Simulation summary

Within PBE, orthorhombic PtSn4 (Ccce, No. 68) is found to have an average volume per atom of 25 Å^3/atom. When PtSn4 (Ccce) is measured, the volume is 23.39 Å³/atom (diffraction).